Simulation summary

* In3NO3 (space group R-3m): DFT-PBEsol formation energy -1.14 eV/atom
* Al2O4Sr (space group Pnma, orthorhombic), pressure: 10 GPa: r²SCAN+rVV10 volume 9.6 Å³/atom [lab value: Al2O4Sr (P21) at ambient pressure: volume 13.71 Å³/atom (diffraction)]
* Ba4S7SeSn2 (space group P1, triclinic): DFT-r2SCAN (remark: doubtful: the cells may differ in a second way, such as a distortion that only some of them made, so their differences needn't come from the stated change) static dielectric constant 13.0
* Cs3GaI5K (space group P1, triclinic): DFT-PBEsol mean distance from Cs to its 6 nearest neighbours 3.764 Å
* AgCu3Ga2 (space group P3m1): DFT-r2SCAN density of states within about 0.2 eV of the Fermi level 0.283 states/eV per atom, Drude plasma energy (mean over directions) 8.281 eV, Drude plasma energy (in the basal plane) 8.477 eV, Drude plasma energy (along c) 7.875 eV, resistivity times mean free path, ρλ (mean over directions) 8.161 10⁻¹⁶ Ω m², resistivity times mean free path, ρλ (in the basal plane) 7.477 10⁻¹⁶ Ω m²
* greenockite (CdS), uniaxial strain ε = +2% along [11-20]: DFT-PBEsol energy relative to the unstrained cell 1.374 meV/atom, uniaxial stress, positive in tension 0.971 GPa
* CoNiO2Te2 (space group P4mm, tetragonal), ε_biax = +1.2% in the (001) plane: DFT-r2SCAN (remark: doubtful) mean in-plane stress, positive in tension -6.587 GPa
* CeIr (space group P6_3/mmc, hexagonal): PBEsol+U theoretical band gap 0.00 eV
* F6HgPt (space group R-3, rhombohedral): DFT-PBEsol volume 14.3 Å³/atom
* SnTe4Tl2Zn2 (space group C2/m, monoclinic): DFT-r2SCAN lattice constant a 16.58 Å, lattice constant b 4.381 Å, lattice constant c 8.438 Å, density 6.706 g/cm³, mean distance to the nearest neighbour 2.891 Å, β of the conventional cell 109.2 °
* CdCu2GeTeSe3 (space group Cm): DFT (LDA) volume 23.5 Å³/atom
* Fe6SiZn (space group P4/mmm, tetragonal): DFT-PBEsol formation energy -0.15 eV/atom
* Ca2FN (space group Fd-3m, cubic): PET-MAD-S 1.6 (machine-learned potential) volume 15.4 Å³/atom
* As2B3InSb2 (space group Amm2, orthorhombic), ε_biax = -1.5% in the (001) plane: MACE-MPA-0 (machine-learned potential) lowest optical phonon at the zone centre (negative if imaginary) 44.41 cm⁻¹
* Sn6Si5Ge (space group Cm): SCAN+rVV10 (remark: doubtful: it includes the strain energy of another functional's geometry) energy of mixing from SnGe and SnSi in the Imm2 structure 7.387 meV/atom
* Cs2F5Mo (space group P4/mmm, tetragonal), ε_biax = -1.5% in the (001) plane: DFT-HSE06 (remark: not the ground state; without LO-TO splitting) highest zone-center phonon 511 cm-1
* Si5CGe4 (space group I-4m2): HSE03 (remark: without LO-TO splitting) highest zone-center phonon 572 cm-1
* PtRb2Se2 (space group Immm, orthorhombic): SOGGA (remark: without LO-TO splitting) highest zone-center phonon 224 cm-1
* CsLaO8S2 (space group P-3m1, trigonal): DFT-PBEsol lowest optical phonon at the zone centre (negative if imaginary) -34.26 cm⁻¹, mean electronic relative permittivity 2.469, long-wavelength refractive index (mean over directions) 1.571, birefringence (extraordinary less ordinary index) -0.027
* FeIn3 (space group P42/mnm): DFT-PBEsol lowest optical phonon at the zone centre (negative if imaginary) 45.56 cm⁻¹
* MoZn3 (space group Pmm2, orthorhombic): DFT-r2SCAN density 8.355 g/cm³, mean distance to the nearest neighbour 2.686 Å, lattice constant a 2.734 Å, lattice constant b 4.413 Å, lattice constant c 4.811 Å, mean distance from the Zn site to its 12 nearest neighbours 2.743 Å
* AlHfTaO6 (space group P42nm), on the lattice of ScHfTaO6: r²SCAN+D3(BJ)-ATM (remark: without LO-TO splitting) highest zone-center phonon 766 cm-1
* CdHgS4Zn2 (space group P-42m, tetragonal): DFT-PBEsol bulk modulus 69 GPa
* NaRbS (space group P4/nmm, tetragonal), cell parameters taken from CsNaS: DD-PBE0 theoretical smallest direct gap 3.904 eV